Calculated properties

We ran G0W0 from r²SCAN on tetradymite Bi₂Te₂S and found that its calculated band gap by G0W0 is 0.69 eV. Experiment gives Bi2Te2S (R-3m) a band gap of 0.22 eV (polycrystal, from the Seebeck coefficient against temperature).